DFT results

[LAK] Pb3C2Ge (Imm2): density of states within about 0.2 eV of the Fermi level = 0.155 states/eV per atom
[WC] W2RuFe3 (Ama2), +1% biaxial strain in the (010) plane (remark: doubtful): density of states within about 0.4 eV of the Fermi level = 1.156 states/eV per atom, spin polarisation near the Fermi level = 6.42 %, largest spin moment on one atom = 1.248 μB
[PET-OMAD-S (machine-learned potential)] ZrRbCsCl6 (F-43m), -0.8% strain applied along the [110] axis: energy relative to the unstrained cell = 0.089 meV/atom, uniaxial stress, positive in tension = -0.131 GPa
[SCAN] Al2LuYO6 (P-3m1): energy of formation = -3.6 eV per atom
[PBE] SnInCu2Au2 (I4mm), strained +1.12% in shear between [110] and [001]: density of states within about 0.2 eV of the Fermi level = 0.312 states/eV per atom, energy relative to the unstrained cell = 0.255 meV/atom, shear stress = 0.365 GPa
[PBE] Ir2LaSi2 (P4/nmm) (remark: doubtful): density of states within about 0.2 eV of the Fermi level = 0.603 states/eV per atom
[PBE] FeSi-type RuSi (P213), under 1.5 GPa: lowest optical phonon at the zone centre (negative if imaginary) = 159.3 cm⁻¹
[PBE] CdMg2PI2Cl (P4/mmm): elastic constant C33 = 74.61 GPa, elastic constant C44 = 19.00 GPa
[optB88-vdW] ordered Hf0.375Zr0.625N (P3m1): density of states within about 0.4 eV of the Fermi level = 0.263 states/eV per atom
[PET-OMat-S (machine-learned potential)] Al4Co6TiTa (Pmm2), -1.5% isotropic strain within the (001) plane: energy relative to the unstrained cell = 3.028 meV/atom, mean in-plane stress, positive in tension = -2.475 GPa
[SCAN] HfWTi2Si4 (Pm), +2% uniaxial strain along [010]: density of states within about 0.2 eV of the Fermi level = 0.579 states/eV per atom
[PBEsol] LiLaIn6 (P4/mmm), +2% uniaxial strain along [110] (remark: doubtful: the k-mesh, or the interpolation on it, may be too coarse): energy relative to the unstrained cell = 0.707 meV/atom, uniaxial stress, positive in tension = 0.772 GPa
[PBEsol] SnCdSiGeO7 (P1), -2.4% strain applied along the [010] axis: mean electron mass = 0.30 electron masses
[HSE06@PBE] CdHgZnS3 (P3m1), +4.5% shear strain between [1-100] and [11-20]: calculated smallest direct gap = 1.432 eV
[LAK] alpha-WSi2, -1% strain applied along the [100] axis: volume = 13 Å³ per atom [measured: unstrained WSi2 (I4/mmm): volume 13.48 Å³/atom (diffraction)]
[MS2] h-BN, strained +5.4% in shear between [1-100] and [11-20]: hole mass (harmonic mean over directions) = 1.281 m_e